Simulation summary

[PBEsol+D3(BJ)] ZnMg₅O₆ [P4̄m2, no. 115], under 3 GPa pressure: computed band gap = 2.50 eV
[HSE06] Co₃VS₄ [P4̄3m, no. 215]: computed band gap = 0.00 eV
[PBEsol] hcp Au [P63/mmc]: computed band gap = 0.00 eV [lab value: Au (phase not stated): band gap 0 eV (a metal, no gap)]
[HSE06] Ba2IrO4 [I4/mmm], -1% biaxial strain in the (110) plane: computed band gap = 0.00 eV [lab value: Ba2IrO4 (I4/mmm): band gap 0.11 eV (film, 295 K, optical absorption edge)]
[WC] C49 TiSi₂, (100) biaxial strain, ε = +2%: computed band gap = 0.00 eV [lab value: unstrained TiSi2 (C49, Cmcm): band gap 0 eV (metallic, no gap)]
[HSE06] MgGeN2 [I-42d], -3.6% biaxial strain in the (110) plane, other dimensions held: computed band gap = 4.51 eV [lab value: MgGeN2 (Pna21): band gap 4.28 eV (film, optical transmittance)]
[r2SCAN+D4] ordered In₀.₅Al₀.₅P₀.₅Sb₀.₅ [R3m, no. 160], +2.4% strain applied along the [11̄00] axis: computed band gap = 0.00 eV
[HSE06] Ba₂Sb₂O₅ [P2₁/c, no. 14]: computed band gap = 2.81 eV
[HSE03] Si₅CGe₄ [I4̄m2, no. 119]: computed band gap = 0.00 eV
[r2SCAN] AcSr₂NaTe₂Se₂ [P2/m, no. 10]: computed band gap = 1.76 eV
[HISS] CuRhZrSc [F4̄3m, no. 216], (001) biaxial strain, ε = +1.5%: computed band gap = 0.00 eV
[DD-RSH-CAM] SnHgNa₂SeS₃ [P1, no. 1]: computed band gap = 3.10 eV
[HSE06] Hg₂Cd₂Mg₂TeS₅ [C2, no. 5]: computed band gap = 1.66 eV
[r2SCAN+D3(BJ)] SrCu2Te2 [I4/mmm], -2.4% uniaxial strain along [100]: computed band gap = 0.54 eV
[vdW-DF] K₂RbI₃ [P3̄m1, no. 164]: computed band gap = 3.89 eV
[r2SCAN0] ScInRb₂S₄ [P3̄m1, no. 164]: computed band gap = 3.98 eV
[PBEsol] Ti₃Ta₃N₄ [P4mm, no. 99]: computed band gap = 0.00 eV
[rev-vdW-DF2] Ag₂Y₃Sc [P4/mmm, no. 123], at the lattice parameters of LaY₃Ag₂: computed band gap = 0.00 eV
[PBEsol] ZnIrTiMg [F4̄3m, no. 216]: computed band gap = 0.00 eV
[B3PW91] Y₂O₂Te [I4/mmm, no. 139]: computed band gap = 2.16 eV
[HSEsol] HfO2 [Pca21], +1.2% shear strain between [100] and [010]: computed band gap = 5.89 eV [lab value: unstrained HfO2 (phase not stated): band gap 5.78 eV]
[HSE06] CN [Pnnm, no. 58], +1% [010] uniaxial strain, lateral dimensions fixed: computed band gap = 5.31 eV
[HSE06] ZnMg₂O₃ [I4/mmm, no. 139], under 8 GPa pressure: computed band gap = 4.55 eV
[HSE06] Cd3HgZn2Te6 [P3m1], at 1 GPa: computed band gap = 1.14 eV
[PBEsol] PbO2 [C2/m], +1% uniaxial strain along [010]: computed band gap = 0.00 eV [lab value: unstrained PbO2 (β, P42/mnm): optical gap 1.7 eV]
[SG4] NiAs-type BaO [P63/mmc], +1.2% uniaxial strain along [1-100]: computed band gap = 2.42 eV [lab value: unstrained BaO (NaCl structure, Fm-3m): band gap 3.98 eV (2 K, direct, at X)]
[PBEsol] TiSi₃C₄ [P3m1, no. 156], +1.6% strain applied along the [0001] axis: computed band gap = 0.85 eV
[revTPSS] AgCu₄Sr [F4̄3m, no. 216], at the lattice parameters of SrPd₄Ag: computed band gap = 0.00 eV
[HSE06+D3(BJ)] SnTeS₄ [P2/m, no. 10]: computed band gap = 1.16 eV
[MVS] NbFeO₄ [Pnc2, no. 30] (remark: not the ground state): computed band gap = 1.42 eV [lab value: NbFeO4 (phase not stated): optical gap 2.05 eV (indirect, photoelectrolysis quantum efficiency)]
[r2SCAN50] ZnSiAsP [I2₁2₁2₁, no. 24]: computed band gap = 3.94 eV
[HSE03] CoZn₂MnSe₄ [P4̄2m, no. 111]: computed band gap = 1.66 eV